Relaxed structures from a DFT study of interstitial Cu in NbO2 (I41/a)

They can include metastable forms and reference structures, such as a clean host or a free molecule. Learned potentials proposed many of the starting structures, and made any amorphous part.

A periodic cell (1 Cu, 32 Nb and 64 O atoms, charge -1), relaxed in DD-RSH-CAM:
97
Lattice="-6.8629 -6.8629 -2.9952 -6.8629 6.8629 -2.9952 0 0 -11.981" pbc="T T T"
O -12.018 0.184 -16.446
O -7.04 -5.147 -15.04
O -10.601 -1.684 -15.01
O -10.095 1.728 -14.944
O -7.049 1.719 -14.941
Nb -8.716 -1.695 -14.795
Nb -5.154 -1.58 -13.658
Nb -8.576 1.853 -13.643
Nb -5.143 5.008 -13.642
O -8.532 -3.221 -13.465
O -11.985 0.323 -13.507
O -5.148 0.324 -13.47
O -5.14 3.089 -13.476
O -8.574 3.758 -13.454
O -5.162 -3.613 -13.431
O -8.554 -0.178 -13.423
Nb -11.989 -1.585 -13.306
Nb -1.845 -1.738 -12.176
Nb -5.287 -5.163 -12.144
Nb -8.44 -1.711 -12.142
O -7.189 -5.134 -11.97
O -3.754 -1.743 -11.977
O -9.972 1.699 -11.988
O -3.22 1.707 -12.004
O -6.516 5.16 -11.992
O -10.472 -1.715 -11.938
O -6.511 -1.691 -11.94
O -7.202 1.699 -11.94
Nb -11.875 1.679 -11.79
Nb -5.283 1.746 -11.844
Nb -8.416 5.175 -11.827
Nb -1.697 1.583 -10.665
O -5.104 3.296 -10.616
O -5.113 -3.807 -10.47
O -8.578 -3.088 -10.502
O -1.705 -0.332 -10.517
O -5.083 0.22 -10.498
O -8.585 3.697 -10.471
O -8.649 -0.386 -10.418
O -12.014 0.156 -10.406
Nb -8.574 -5.018 -10.305
Nb -5.1 -1.925 -10.34
Nb -8.654 1.698 -10.295
Cu -6.871 -0.058 -9.519
Nb -4.965 1.807 -9.159
O -7.036 -5.164 -9.027
O -6.662 -1.934 -8.961
O -10.686 -1.772 -8.954
O -3.598 -1.745 -9.026
O -3.059 1.788 -9.011
O -7.007 1.877 -8.993
O -6.673 5.185 -9.001
O -10.174 1.742 -8.891
Nb -8.823 -1.821 -8.817
Nb -5.115 -1.603 -7.665
Nb -8.608 1.857 -7.677
Nb -5.169 5.018 -7.683
O -1.719 -0.15 -7.575
O -8.573 3.842 -7.55
O -5.14 -3.639 -7.465
O -8.535 -0.263 -7.541
O -12.041 0.307 -7.477
O -5.129 0.331 -7.54
O -5.129 3.109 -7.459
O -8.601 -3.288 -7.382
Nb -12.047 -1.579 -7.303
Nb -8.436 -1.727 -6.153
Nb -5.274 -5.161 -6.149
Nb -1.872 -1.648 -6.149
O -7.218 -5.156 -5.974
O -10.501 -1.724 -5.979
O -6.518 -1.713 -6.019
O -3.785 -1.696 -6.008
O -9.983 1.716 -6.028
O -7.201 1.713 -6.024
O -3.247 1.713 -6.023
O -6.536 5.139 -5.995
Nb -8.435 5.136 -5.854
Nb -11.879 1.722 -5.807
Nb -5.298 1.711 -5.836
Nb -1.707 1.591 -4.669
O -8.586 3.599 -4.569
O -5.177 -3.755 -4.489
O -8.584 -3.082 -4.482
O -8.588 -0.318 -4.533
O -1.724 -0.333 -4.473
O -5.163 0.183 -4.544
O -5.18 3.229 -4.527
Nb -8.568 -5.007 -4.341
Nb -5.158 -1.861 -4.329
Nb -8.576 1.583 -4.323
Nb -5.008 1.701 -3.187
O -6.68 -1.694 -3.043
O -3.642 -1.717 -3.027
O -3.116 1.697 -2.987
O -6.69 5.106 -2.936
O -1.727 -0.216 -1.527

A periodic cell (1 Cu, 32 Nb and 64 O atoms, charge -1), relaxed in DD-RSH-CAM with forces of up to 0.23 eV/Å left:
97
Lattice="-6.8629 -6.8629 -2.9952 -6.8629 6.8629 -2.9952 0 0 -11.981" pbc="T T T"
O -12.017 0.196 -16.458
O -7.043 -5.113 -15.038
O -10.608 -1.688 -15.001
O -10.087 1.714 -14.953
O -7.044 1.696 -14.943
Nb -8.719 -1.698 -14.791
Nb -5.151 -1.579 -13.651
Nb -8.571 1.86 -13.651
Nb -5.15 5 -13.633
O -8.546 -3.225 -13.453
O -11.995 0.319 -13.515
O -5.143 0.322 -13.459
O -5.134 3.082 -13.492
O -8.552 3.751 -13.469
O -5.153 -3.604 -13.422
O -8.556 -0.179 -13.422
Nb -12.014 -1.589 -13.309
Nb -1.845 -1.729 -12.176
Nb -5.292 -5.151 -12.137
Nb -8.437 -1.709 -12.138
O -7.188 -5.135 -11.983
O -10.485 -1.718 -11.955
O -3.738 -1.747 -11.967
O -9.963 1.699 -11.994
O -3.218 1.729 -12.01
O -6.51 5.158 -12.004
O -6.521 -1.704 -11.941
O -7.192 1.713 -11.95
Nb -11.86 1.649 -11.81
Nb -5.29 1.738 -11.841
Nb -8.448 5.177 -11.82
Nb -1.69 1.583 -10.677
O -5.11 3.291 -10.599
O -8.599 -3.1 -10.519
O -1.689 -0.31 -10.512
O -5.057 0.238 -10.483
O -8.578 3.694 -10.467
O -5.124 -3.852 -10.445
O -8.656 -0.376 -10.437
O -12.018 0.144 -10.395
Nb -8.567 -5.012 -10.296
Nb -5.096 -1.92 -10.301
Nb -8.663 1.697 -10.293
Cu -6.864 -0.033 -9.582
O -3.542 -1.742 -9.051
Nb -4.939 1.809 -9.14
O -7.046 -5.173 -9.005
O -6.717 -1.909 -8.972
O -10.673 -1.775 -8.956
O -3.057 1.778 -9.019
O -7.031 1.872 -8.99
O -6.683 5.174 -8.97
O -10.179 1.733 -8.888
Nb -8.789 -1.818 -8.807
Nb -5.105 -1.634 -7.697
Nb -8.606 1.871 -7.672
Nb -5.163 5.022 -7.676
O -1.703 -0.141 -7.57
O -5.15 0.388 -7.576
O -5.145 -3.678 -7.511
O -8.565 -0.254 -7.523
O -12.045 0.307 -7.456
O -5.128 3.102 -7.461
O -8.596 3.82 -7.531
O -8.61 -3.288 -7.358
Nb -12.036 -1.584 -7.303
Nb -5.282 -5.162 -6.156
Nb -1.874 -1.645 -6.153
Nb -8.425 -1.72 -6.147
O -7.211 -5.16 -5.971
O -10.503 -1.719 -5.971
O -6.525 -1.717 -6.024
O -3.77 -1.68 -5.999
O -9.977 1.723 -6.006
O -7.212 1.711 -6.019
O -3.245 1.712 -6.02
O -6.539 5.135 -6.001
Nb -5.304 1.697 -5.861
Nb -11.871 1.727 -5.805
Nb -8.436 5.144 -5.841
Nb -1.714 1.593 -4.67
O -5.173 0.173 -4.565
O -8.574 3.602 -4.556
O -5.169 -3.75 -4.502
O -8.587 -3.079 -4.488
O -8.583 -0.323 -4.517
O -1.727 -0.32 -4.459
O -5.186 3.222 -4.534
Nb -8.572 -4.996 -4.348
Nb -5.157 -1.858 -4.327
Nb -8.572 1.582 -4.322
Nb -5.008 1.696 -3.202
O -6.68 -1.703 -3.033
O -3.636 -1.717 -3.029
O -3.122 1.688 -2.981
O -6.686 5.112 -2.932
O -1.713 -0.2 -1.526

A periodic cell (1 Cu, 32 Nb and 64 O atoms, charge +2, net moment 1 μB), relaxed in DD-RSH-CAM with forces of up to 0.13 eV/Å left:
97
Lattice="-6.8629 -6.8629 -2.9952 -6.8629 6.8629 -2.9952 0 0 -11.981" pbc="T T T"
O -12.103 0.113 -16.56
O -10.202 1.731 -15.078
O -7.299 -5.19 -15.041
O -7.022 1.91 -14.999
O -10.608 -1.7 -14.941
Nb -8.682 4.826 -14.914
Nb -8.583 -1.679 -14.767
Nb -8.648 1.877 -13.758
Nb -5.113 4.959 -13.678
O -5.37 -3.609 -13.555
O -8.601 -3.284 -13.515
Nb -5.574 -1.664 -13.509
O -8.611 -0.077 -13.537
O -5.328 0.356 -13.499
Nb -12.004 -1.554 -13.433
O -12.051 0.388 -13.395
O -5.101 3.017 -13.25
O -8.58 3.809 -13.271
Cu -3.538 -0.053 -12.792
Nb -8.433 -1.675 -12.257
Nb -5.286 -5.205 -12.245
O -7.297 1.73 -12.148
O -7.296 -5.177 -12.021
O -3.771 -1.881 -11.979
O -10.493 -1.649 -12.041
O -3.017 1.708 -11.975
O -6.487 5.165 -12.048
O -9.937 1.808 -11.904
O -6.494 -1.71 -11.804
Nb -5.414 1.696 -11.694
Nb -8.414 5.195 -11.725
O -5.159 -3.841 -10.661
O -8.604 -3.042 -10.676
O -1.742 -0.383 -10.515
O -11.937 0.334 -10.452
Nb -8.318 1.549 -10.492
O -8.507 -0.312 -10.438
O -5.119 0.094 -10.427
O -5.254 3.283 -10.413
O -8.476 3.641 -10.392
Nb -1.88 1.564 -10.332
Nb -8.57 -4.958 -10.214
Nb -5.093 -1.896 -10.196
Nb -5.344 1.683 -9.188
Nb -4.971 -4.891 -9.018
Nb -8.67 -2.016 -8.996
O -10.577 -1.787 -9.005
Nb -11.93 1.443 -8.976
O -3.162 1.685 -8.99
O -6.99 -4.998 -8.903
O -6.695 -1.866 -8.936
O -3.517 -1.724 -8.929
O -9.923 1.655 -8.879
O -7.292 1.687 -8.752
O -6.632 5.207 -8.809
Nb -8.571 -4.936 -7.67
Nb -5.109 -1.913 -7.659
Nb -5.055 4.962 -7.674
O -8.57 -0.356 -7.463
O -12.009 0.24 -7.499
O -5.187 0.262 -7.51
O -5.149 3.098 -7.539
O -1.675 -0.114 -7.412
O -8.655 3.816 -7.426
O -8.54 -3.005 -7.263
Nb -8.703 1.933 -7.35
O -5.075 -3.856 -7.231
Nb -1.684 -1.659 -6.149
O -10.401 -1.69 -5.966
O -6.488 -1.671 -5.976
O -3.732 -1.693 -5.951
Nb -5.211 1.452 -6.033
O -10.018 1.692 -5.985
O -7.246 1.719 -6.042
O -3.281 1.7 -5.976
O -6.49 5.187 -6.03
Nb -8.326 5.383 -6.049
O -7.147 -5.158 -5.908
Nb -8.452 -1.386 -5.945
O -5.159 3.04 -4.709
O -8.67 3.882 -4.726
Nb -8.479 -4.873 -4.537
O -5.117 -3.822 -4.499
O -8.528 -3.047 -4.499
Nb -5.038 -1.938 -4.524
O -8.532 -0.21 -4.466
O -1.734 -0.227 -4.459
O -5.176 0.415 -4.521
Nb -8.613 1.933 -4.315
Nb -5.104 4.959 -4.257
O -6.565 -1.691 -3.244
O -3.951 -1.645 -3.054
O -6.724 4.973 -3.054
Nb -5.095 2.021 -2.977
O -3.093 1.799 -2.914
Nb -5.239 -5.208 -2.825
O -1.689 -0.378 -1.576

A periodic cell (1 Cu, 32 Nb and 64 O atoms, net moment 1 μB), relaxed in DD-RSH-CAM with forces of up to 0.13 eV/Å left:
97
Lattice="-6.8629 -6.8629 -2.9952 -6.8629 6.8629 -2.9952 0 0 -11.981" pbc="T T T"
O -12.021 0.184 -16.458
O -7.041 -5.126 -15.043
O -10.604 -1.685 -15.003
O -10.092 1.714 -14.944
O -7.05 1.709 -14.943
Nb -8.716 -1.697 -14.792
Nb -5.15 -1.581 -13.656
Nb -8.575 1.854 -13.648
Nb -5.143 5 -13.638
O -11.998 0.319 -13.502
O -5.143 0.325 -13.466
O -5.134 3.082 -13.479
O -8.57 3.751 -13.453
O -5.153 -3.614 -13.435
O -8.542 -3.225 -13.45
O -8.551 -0.18 -13.413
Nb -11.998 -1.582 -13.305
Nb -5.286 -5.166 -12.154
Nb -1.843 -1.733 -12.174
Nb -8.442 -1.71 -12.139
O -7.184 -5.133 -11.969
O -3.753 -1.742 -11.973
O -9.979 1.706 -11.993
O -3.215 1.725 -12.005
O -6.519 5.156 -11.998
O -10.481 -1.709 -11.941
O -6.509 -1.694 -11.937
O -7.194 1.713 -11.938
Nb -11.872 1.674 -11.788
Nb -5.291 1.734 -11.849
Nb -8.42 5.173 -11.824
Nb -1.691 1.58 -10.676
O -5.109 3.285 -10.605
O -5.107 -3.814 -10.475
O -8.594 -3.093 -10.507
O -1.707 -0.319 -10.497
O -5.06 0.224 -10.498
O -8.604 3.692 -10.472
O -8.641 -0.385 -10.421
O -12.016 0.159 -10.407
Nb -8.568 -5.013 -10.305
Nb -5.096 -1.941 -10.345
Nb -8.665 1.696 -10.297
Cu -6.853 -0.056 -9.57
Nb -4.947 1.812 -9.16
O -7.037 -5.148 -9.028
O -6.654 -1.92 -8.971
O -3.597 -1.751 -9.035
O -3.068 1.78 -9.01
O -7.02 1.858 -8.989
O -6.679 5.169 -8.983
O -10.681 -1.769 -8.949
O -10.175 1.73 -8.882
Nb -8.822 -1.809 -8.815
Nb -5.111 -1.591 -7.661
Nb -8.605 1.868 -7.671
Nb -5.17 5.018 -7.673
O -1.725 -0.148 -7.579
O -5.146 0.336 -7.551
O -5.135 -3.638 -7.47
O -8.536 -0.254 -7.537
O -12.047 0.306 -7.47
O -5.123 3.106 -7.462
O -8.59 3.819 -7.538
O -8.587 -3.28 -7.379
Nb -12.053 -1.577 -7.3
Nb -5.279 -5.153 -6.153
Nb -1.864 -1.648 -6.154
Nb -8.433 -1.717 -6.147
O -7.213 -5.163 -5.971
O -10.505 -1.723 -5.985
O -6.519 -1.717 -6.026
O -3.778 -1.693 -6.007
O -9.974 1.708 -6.022
O -7.203 1.707 -6.024
O -3.244 1.707 -6.027
O -6.542 5.134 -6.002
Nb -11.87 1.72 -5.812
Nb -5.3 1.714 -5.835
Nb -8.442 5.141 -5.841
Nb -1.708 1.592 -4.672
O -5.166 0.185 -4.55
O -8.588 3.6 -4.559
O -5.172 -3.751 -4.496
O -8.587 -3.078 -4.49
O -8.588 -0.323 -4.524
O -1.719 -0.324 -4.471
O -5.184 3.227 -4.528
Nb -8.569 -4.996 -4.347
Nb -5.159 -1.858 -4.328
Nb -8.575 1.579 -4.324
Nb -5.007 1.7 -3.189
O -6.679 -1.698 -3.036
O -3.64 -1.715 -3.034
O -3.114 1.696 -2.99
O -6.694 5.106 -2.922
O -1.722 -0.206 -1.52

A periodic cell (32 Nb and 64 O atoms), relaxed in HSE06 with forces of up to 0.16 eV/Å left:
96
Lattice="-6.8629 -6.8629 -2.9952 -6.8629 6.8629 -2.9952 0 0 -11.981" pbc="T T T"
O -12.02 0.148 -16.539
O -7.059 -5.147 -15.027
O -10.63 -1.702 -14.982
O -10.122 1.701 -14.951
O -7.057 1.787 -14.994
Nb -8.732 -1.692 -14.796
Nb -8.591 1.874 -13.655
Nb -5.15 4.979 -13.715
Nb -5.149 -1.519 -13.646
O -5.161 -3.629 -13.505
O -5.154 0.388 -13.534
O -8.595 3.77 -13.467
O -8.576 -3.232 -13.45
O -8.595 -0.158 -13.433
O -12.013 0.389 -13.428
Nb -12.025 -1.518 -13.325
O -5.144 3.044 -13.29
Nb -5.301 -5.181 -12.231
Nb -1.867 -1.706 -12.175
Nb -8.426 -1.7 -12.148
O -7.204 -5.156 -11.988
O -10.506 -1.681 -11.951
O -6.523 -1.7 -11.98
O -3.782 -1.721 -11.985
O -7.22 1.702 -11.988
O -3.258 1.699 -11.988
O -6.503 5.154 -12.001
O -10.001 1.795 -11.95
Nb -8.429 5.162 -11.81
Nb -5.323 1.683 -11.745
O -5.151 -3.814 -10.683
Nb -1.715 1.576 -10.659
O -8.601 -3.078 -10.526
O -8.592 -0.324 -10.479
O -1.704 -0.324 -10.503
O -12.026 0.371 -10.479
O -5.162 3.235 -10.471
O -8.549 3.629 -10.495
O -5.155 0.149 -10.434
Nb -8.574 -4.986 -10.329
Nb -5.138 -1.882 -10.253
Nb -8.576 1.586 -10.295
Nb -4.991 1.706 -9.165
O -7.039 -5.072 -8.973
Nb -5.011 -4.809 -8.993
O -6.727 -1.784 -9.001
O -10.646 -1.725 -9.01
O -3.552 -1.711 -9.004
Nb -12.195 1.445 -8.964
O -10.107 1.709 -8.964
O -3.085 1.712 -8.981
O -7.054 1.715 -8.945
O -6.677 5.192 -8.933
Nb -8.715 -1.713 -8.812
Nb -5.136 -1.892 -7.693
Nb -8.585 1.881 -7.663
Nb -5.15 4.975 -7.651
O -8.564 -0.183 -7.488
O -1.682 -0.16 -7.516
O -12.021 0.267 -7.467
O -5.156 0.27 -7.525
O -5.172 3.082 -7.521
O -8.581 3.793 -7.492
O -8.564 -3.246 -7.407
O -5.157 -3.82 -7.243
Nb -8.448 -1.684 -6.155
Nb -1.853 -1.685 -6.171
O -7.212 -5.172 -5.968
O -10.421 -1.714 -5.972
O -6.5 -1.68 -5.971
O -3.772 -1.695 -5.976
Nb -5.317 1.442 -6.025
O -9.956 1.708 -6.027
O -7.204 1.695 -6.005
O -3.254 1.717 -6.036
O -6.521 5.177 -6.014
Nb -11.858 1.704 -5.826
Nb -8.445 5.176 -5.845
Nb -1.735 1.615 -4.697
O -5.169 3.044 -4.747
O -8.611 3.623 -4.582
O -5.164 -3.778 -4.477
O -8.574 -3.081 -4.488
O -8.572 -0.301 -4.493
O -1.728 -0.292 -4.484
O -5.16 0.384 -4.496
Nb -8.601 -4.987 -4.306
Nb -5.16 -1.888 -4.344
Nb -8.601 1.605 -4.321
Nb -5.145 4.972 -4.297
O -3.639 -1.676 -3.055
O -6.676 -1.676 -3.043
O -3.151 1.795 -3.018
Nb -5.019 2.056 -3.002
O -6.736 5.083 -2.997
O -1.747 -0.166 -1.551

A periodic cell (1 Cu, 32 Nb and 64 O atoms, charge +3), relaxed in HSE06 with forces of up to 0.19 eV/Å left:
97
Lattice="-6.8629 -6.8629 -2.9952 -6.8629 6.8629 -2.9952 0 0 -11.981" pbc="T T T"
O -12.039 0.19 -16.486
O -10.635 -1.703 -14.976
O -10.17 1.696 -14.988
O -7.121 1.674 -14.979
Nb -8.612 -1.7 -14.815
O -6.565 5.15 -14.749
Nb -8.645 1.912 -13.717
Nb -5.086 -1.574 -13.611
O -5.164 -3.648 -13.499
O -8.576 -3.21 -13.494
O -8.608 -0.164 -13.505
O -5.165 0.321 -13.473
O -5.173 3.067 -13.481
O -8.565 3.792 -13.478
Nb -5.018 4.95 -13.481
O -11.994 0.359 -13.447
Nb -11.992 -1.686 -13.297
Nb -5.34 -5.159 -12.212
Nb -8.371 -1.676 -12.221
Nb -1.704 -1.703 -12.194
O -7.251 1.724 -12.196
Nb -11.825 1.696 -12.081
O -6.474 -1.755 -11.98
O -3.689 -1.768 -12.039
O -10.471 -1.605 -11.951
O -6.479 5.179 -11.975
O -7.228 -5.134 -11.912
O -9.904 1.729 -11.949
O -3.281 1.747 -11.899
Nb -5.318 1.686 -11.768
Nb -8.414 5.154 -11.811
O -8.622 -3.049 -10.674
O -5.141 0.081 -10.553
O -5.105 -3.819 -10.474
O -8.4 -0.324 -10.509
O -1.693 -0.325 -10.519
O -11.972 0.465 -10.465
Nb -8.172 1.607 -10.49
Nb -1.757 1.565 -10.547
O -5.174 3.276 -10.518
O -8.426 3.625 -10.453
Nb -8.61 -4.997 -10.285
Nb -5.082 -1.807 -10.335
Cu -10.226 -0.106 -9.621
Nb -5.163 1.648 -9.203
O -7.016 -5.113 -8.962
O -10.644 -1.901 -8.964
O -6.641 -1.923 -8.975
O -3.577 -1.807 -8.996
O -3.17 1.708 -9.036
Nb -8.648 -2.146 -8.941
O -9.78 1.727 -8.948
O -6.633 5.217 -8.942
O -7.176 1.626 -8.764
Nb -5.101 -1.628 -7.652
Nb -5.127 4.865 -7.693
O -12.073 0.324 -7.595
O -5.104 -3.825 -7.46
O -8.61 -0.532 -7.479
O -1.722 -0.175 -7.504
O -5.179 0.222 -7.508
O -5.209 3.029 -7.526
O -8.537 3.802 -7.462
Nb -8.653 1.963 -7.442
O -8.631 -3.167 -7.237
Nb -1.83 -1.656 -6.163
O -6.447 5.261 -6.187
O -10.003 1.66 -6.065
O -3.368 1.696 -6.081
O -7.244 -5.079 -5.99
Nb -5.433 -5.058 -6.005
O -6.511 -1.78 -5.981
O -3.739 -1.771 -5.988
O -10.769 -1.716 -5.999
Nb -8.38 -1.628 -5.996
O -7.256 1.604 -6.042
Nb -12.035 1.686 -5.83
Nb -5.266 1.664 -5.83
Nb -8.408 5.244 -5.804
Nb -1.773 1.7 -4.726
O -5.096 -3.79 -4.561
O -8.555 3.584 -4.638
O -8.673 -3.054 -4.508
O -8.626 -0.357 -4.533
O -1.742 -0.251 -4.528
O -5.193 0.143 -4.54
O -5.315 3.235 -4.53
Nb -8.633 1.696 -4.354
Nb -5.492 5.216 -4.449
Nb -8.698 -5.011 -4.272
Nb -5.085 -1.794 -4.294
O -7.087 -5.082 -3.11
Nb -5.053 1.689 -3.146
O -6.647 -1.757 -3.046
O -3.58 -1.733 -2.982
O -3.189 1.734 -2.976
O -1.73 -0.08 -1.534

A periodic cell (32 Nb and 64 O atoms), relaxed in DD-RSH-CAM with forces of up to 0.21 eV/Å left:
96
Lattice="-6.8629 -6.8629 -2.9952 -6.8629 6.8629 -2.9952 0 0 -11.981" pbc="T T T"
O -12.017 0.155 -16.537
O -7.061 -5.143 -15.025
O -10.622 -1.7 -14.977
O -7.056 1.788 -14.995
O -10.114 1.704 -14.946
Nb -8.725 -1.69 -14.797
Nb -8.584 1.869 -13.657
Nb -5.15 4.987 -13.716
Nb -5.146 -1.521 -13.647
O -5.159 -3.63 -13.501
O -5.15 0.379 -13.537
O -8.592 3.763 -13.466
O -8.575 -3.227 -13.449
O -8.591 -0.16 -13.425
O -12.011 0.384 -13.426
Nb -12.023 -1.519 -13.327
O -5.142 3.046 -13.301
Nb -5.294 -5.177 -12.228
Nb -1.864 -1.707 -12.171
Nb -8.428 -1.701 -12.147
O -7.196 -5.158 -11.992
O -6.528 -1.699 -11.985
O -3.777 -1.72 -11.986
O -7.208 1.705 -11.986
O -3.247 1.699 -11.995
O -6.506 5.154 -11.999
O -10.511 -1.679 -11.947
O -10.006 1.799 -11.95
Nb -5.313 1.685 -11.754
Nb -8.432 5.161 -11.812
O -5.151 -3.812 -10.675
Nb -1.712 1.576 -10.657
O -8.596 -3.087 -10.527
O -8.59 -0.317 -10.478
O -1.704 -0.32 -10.503
O -12.029 0.382 -10.472
O -5.158 3.23 -10.476
O -8.548 3.632 -10.5
O -5.154 0.157 -10.436
Nb -8.569 -4.988 -10.335
Nb -5.14 -1.873 -10.254
Nb -8.577 1.591 -10.297
Nb -4.992 1.71 -9.169
O -7.044 -5.071 -8.975
Nb -5.01 -4.812 -8.994
O -6.724 -1.777 -9.003
O -10.641 -1.72 -9.01
O -3.556 -1.715 -9.006
Nb -12.191 1.455 -8.965
O -10.107 1.713 -8.964
O -3.086 1.713 -8.98
O -7.053 1.72 -8.942
O -6.672 5.191 -8.93
Nb -8.712 -1.699 -8.814
Nb -5.139 -1.885 -7.693
Nb -8.582 1.879 -7.661
Nb -5.149 4.976 -7.648
O -8.563 -0.175 -7.471
O -1.682 -0.164 -7.522
O -12.02 0.279 -7.472
O -5.154 0.283 -7.516
O -5.166 3.092 -7.527
O -8.58 3.79 -7.495
O -8.564 -3.241 -7.418
O -5.156 -3.814 -7.256
Nb -8.451 -1.69 -6.151
Nb -1.846 -1.687 -6.172
O -7.2 -5.17 -5.965
O -10.424 -1.718 -5.972
O -6.502 -1.688 -5.972
O -3.766 -1.698 -5.978
Nb -5.312 1.458 -6.025
O -9.961 1.716 -6.025
O -7.196 1.705 -6.007
O -3.24 1.723 -6.035
O -6.526 5.173 -6.014
Nb -11.855 1.708 -5.823
Nb -8.45 5.173 -5.85
Nb -1.731 1.619 -4.697
O -5.162 3.052 -4.739
O -8.611 3.627 -4.584
O -5.161 -3.772 -4.47
O -8.576 -3.087 -4.484
O -8.573 -0.291 -4.495
O -1.726 -0.286 -4.484
O -5.159 0.392 -4.511
Nb -8.593 -4.991 -4.31
Nb -5.16 -1.89 -4.349
Nb -8.599 1.608 -4.324
Nb -5.144 4.979 -4.299
O -3.642 -1.675 -3.064
O -6.668 -1.675 -3.05
O -3.154 1.797 -3.017
Nb -5.015 2.047 -3.009
O -6.731 5.085 -2.996
O -1.743 -0.174 -1.554

A periodic cell (1 Cu, 32 Nb and 64 O atoms, charge +3), relaxed in DD-RSH-CAM with forces of up to 0.13 eV/Å left:
97
Lattice="-6.8629 -6.8629 -2.9952 -6.8629 6.8629 -2.9952 0 0 -11.981" pbc="T T T"
O -12.034 0.202 -16.483
O -10.631 -1.707 -14.978
O -10.157 1.699 -14.981
O -7.124 1.681 -14.974
Nb -8.604 -1.704 -14.809
O -6.562 5.156 -14.76
Nb -8.638 1.911 -13.712
Nb -5.097 -1.573 -13.607
O -5.164 -3.652 -13.495
O -8.573 -3.206 -13.487
O -8.602 -0.168 -13.503
O -5.168 0.316 -13.476
O -5.171 3.074 -13.483
O -8.569 3.792 -13.486
Nb -5.03 4.953 -13.461
O -11.991 0.359 -13.431
Nb -11.995 -1.69 -13.296
Nb -5.331 -5.155 -12.206
Nb -8.381 -1.67 -12.214
Nb -1.716 -1.701 -12.192
O -7.244 1.745 -12.188
Nb -11.818 1.694 -12.07
O -6.48 -1.754 -11.983
O -3.698 -1.765 -12.046
O -9.914 1.739 -11.967
O -6.487 5.18 -11.976
O -7.217 -5.141 -11.92
O -10.482 -1.617 -11.938
O -3.273 1.748 -11.898
Nb -5.308 1.686 -11.772
Nb -8.43 5.155 -11.819
O -8.602 -3.056 -10.663
O -8.404 -0.283 -10.561
O -5.142 0.084 -10.556
O -5.113 -3.818 -10.462
O -1.696 -0.32 -10.529
O -11.97 0.495 -10.457
Nb -8.153 1.613 -10.482
Nb -1.755 1.567 -10.547
O -5.171 3.274 -10.519
O -8.433 3.639 -10.471
Nb -8.605 -5.007 -10.291
Nb -5.096 -1.807 -10.342
Cu -10.211 -0.082 -9.586
Nb -5.154 1.645 -9.206
O -7.032 -5.118 -8.965
O -10.626 -1.912 -8.996
O -6.649 -1.907 -8.985
O -3.591 -1.8 -9.005
O -3.165 1.705 -9.048
Nb -8.653 -2.195 -8.923
O -9.731 1.747 -8.942
O -6.628 5.204 -8.937
O -7.17 1.633 -8.768
Nb -5.108 -1.626 -7.656
Nb -5.129 4.845 -7.687
O -12.074 0.322 -7.611
O -5.121 -3.824 -7.455
O -8.622 -0.592 -7.47
O -1.721 -0.183 -7.509
O -5.179 0.218 -7.514
O -5.204 3.02 -7.532
O -8.536 3.82 -7.457
Nb -8.64 1.99 -7.431
O -8.632 -3.18 -7.232
Nb -1.832 -1.656 -6.17
O -6.443 5.252 -6.179
O -10 1.672 -6.075
O -3.366 1.688 -6.101
O -7.259 -5.086 -5.994
Nb -5.458 -5.054 -5.999
O -6.509 -1.778 -5.981
O -3.738 -1.766 -5.992
O -10.805 -1.715 -5.986
Nb -8.368 -1.636 -5.973
O -7.244 1.611 -6.048
Nb -12.034 1.689 -5.83
Nb -5.252 1.66 -5.826
Nb -8.415 5.246 -5.802
Nb -1.782 1.687 -4.728
O -5.103 -3.785 -4.567
O -8.555 3.587 -4.641
O -8.67 -3.062 -4.505
O -8.619 -0.355 -4.535
O -1.747 -0.256 -4.534
O -5.193 0.145 -4.538
O -5.309 3.232 -4.535
Nb -8.627 1.705 -4.359
Nb -5.498 5.212 -4.443
Nb -8.694 -5.02 -4.271
Nb -5.08 -1.79 -4.297
O -7.084 -5.089 -3.108
O -6.646 -1.758 -3.06
Nb -5.053 1.69 -3.143
O -3.591 -1.733 -2.977
O -3.197 1.729 -2.968
O -1.731 -0.083 -1.535
